Calculated properties

hybrid DFT (HSE06) gives SrMoF6 (P312) (-0.8% biaxial strain in the (11-20) plane) a highest spin moment of any atom of 1.288 Bohr magnetons, a total energy per atom referenced to zero strain of 0.265 meV atom⁻¹ and an average in-plane normal stress (+ tensile, − compressive) of -0.299 GPa.
PBEsol+SOC predicts that TiMnRhGe (F-43m) (on the lattice of TiMnRhSn) has a highest spin moment of any atom of 0.000 Bohr magnetons.
hybrid DFT (HSE06) gives Cd2HgMnS4 (#160) (remark: not the ground state) a highest spin moment of any atom of 4.438 Bohr magnetons.
HSEsol predicts that TiFeO3 (Amm2) has a highest spin moment of any atom of 3.494 Bohr magnetons. As measured, TiFeO3 (R-3) has an ordered moment of 4 μB (for Fe, approximate, neutron diffraction).
DFT (PBEsol) gives Mn3Pb (#194) a highest spin moment of any atom of 1.577 Bohr magnetons.
PBEsol+SOC predicts that NiO (nickelous oxide) (#166) ([1-100] axis strained uniaxially by -2%) has a highest spin moment of any atom of 1.255 Bohr magnetons and a largest orbital moment magnitude on any atom of 0.120 Bohr magnetons. Experimentally, unstrained NiO (rhombohedral, R-3m) has an ordered moment of 2 μB (for Ni, neutron diffraction).
optB86b-vdW predicts that Ba4ZnCuO6 (#12) has a highest spin moment of any atom of 0.468 Bohr magnetons.
hybrid DFT (HSE06) gives CrGeF6 (P-1) (on the lattice of CuGeF6) a highest spin moment of any atom of 3.753 Bohr magnetons.
DFT (PBEsol) predicts that CsNdS2 (P63/mmc) (-3% biaxial strain in the (0001) plane) has a highest spin moment of any atom of 2.900 Bohr magnetons, a total energy per atom referenced to zero strain of 14.43 meV atom⁻¹ and an average in-plane normal stress (+ tensile, − compressive) of -2.623 GPa.
HISS predicts that Hf2VS3Se3 (#156) (lattice fixed to that of Hf2SnS3Se3) has a highest spin moment of any atom of 1.337 Bohr magnetons.
hybrid DFT (HSE06) gives CuNiO2 (#12) (remark: doubtful) a highest spin moment of any atom of 1.662 Bohr magnetons.
MGGAC predicts that GdVO4 (gadolinium orthovanadate) (#125) ([110] axis strained uniaxially by -1%) has a highest spin moment of any atom of 6.788 Bohr magnetons.
rVV10+U gives RbCrS2 (#160) (+2% biaxial strain parallel to (10-10), zero out-of-plane strain) a highest spin moment of any atom of 3.214 Bohr magnetons.
MGGAC predicts that TmAgSe2 (#113) has a highest spin moment of any atom of 1.876 Bohr magnetons.
vdW-DF2 gives Ba2MnTeO6 (Fm-3m) (remark: not the ground state) a highest spin moment of any atom of 4.237 Bohr magnetons. When it is measured, the ordered moment is 4.34 μB (for Mn, 2.1 K, neutron powder diffraction).
DFT (LDA) predicts that K4CuP2S8 (#2) has a highest spin moment of any atom of 0.325 Bohr magnetons.
DFT (LDA) gives Ag2AuCoO4 (#6) (lattice fixed to that of Na2AuCoO4) a highest spin moment of any atom of 1.432 Bohr magnetons.
PBEsol+SOC predicts that SrCuCl4 (#140) (remark: not the ground state) has a highest spin moment of any atom of 0.487 Bohr magnetons and a largest orbital moment magnitude on any atom of 0.026 Bohr magnetons.
rVV10 gives CuSiSO2 (#26) (remark: doubtful: the k-mesh, or the interpolation on it, may be too coarse) a highest spin moment of any atom of 0.235 Bohr magnetons.
hybrid DFT (HSE06) predicts that ZrV2S4Se2 (P-3m1) (-2.25% biaxial strain in the (0001) plane, other dimensions held) has a highest spin moment of any atom of 1.269 Bohr magnetons.
optB88-vdW predicts that Ba2CuNiO4 (#12) has a highest spin moment of any atom of 0.446 Bohr magnetons.
B1WC predicts that NiPtF6 (#148) (biaxial ε_∥ = -0.75%, (10-10) plane) has a highest spin moment of any atom of 1.756 Bohr magnetons.
TPSS predicts that Na2MoF5 (P4/mmm) (remark: not the ground state) has a highest spin moment of any atom of 2.552 Bohr magnetons.
DFT (PBEsol) predicts that GdOBr (gadolinium oxide bromide) (#129) has a highest spin moment of any atom of 6.712 Bohr magnetons.
hybrid DFT (HSE06) gives CaCoCu2O4 (#123) (remark: doubtful: the cells may be in different spin or electronic states, so their differences needn't come from the stated change) a highest spin moment of any atom of 2.635 Bohr magnetons.
DFT (r2SCAN) gives CsRb3Ni2O4 (#38) a highest spin moment of any atom of 1.317 Bohr magnetons.
hybrid DFT (HSE06) gives Ca2LaRuO6 (#2) (remark: not the ground state) a highest spin moment of any atom of 1.892 Bohr magnetons.
hybrid DFT (HSE06) gives SrVP2O8 (#12) a highest spin moment of any atom of 0.846 Bohr magnetons.
HSE12s predicts that Cs2IrClBr5 (I4mm) has a highest spin moment of any atom of 0.709 Bohr magnetons.
hybrid DFT (HSE06) gives PrAlO3 (R-3c) a highest spin moment of any atom of 1.917 Bohr magnetons.
r²SCAN+SOC predicts that delafossite copper(I) ferrite has a highest spin moment of any atom of 4.100 Bohr magnetons and a largest orbital moment magnitude on any atom of 0.021 Bohr magnetons. In the lab, it shows an ordered moment of 4.4 μB (delafosite, for Fe).
hybrid DFT (HSE06) predicts that SrRuTeO6 (#149) (uniaxial [0001] strain of -2.4%, laterally clamped) has a highest spin moment of any atom of 1.334 Bohr magnetons, a total energy per atom referenced to zero strain of 2.866 meV atom⁻¹ and a tension-positive uniaxial stress of -2.745 GPa.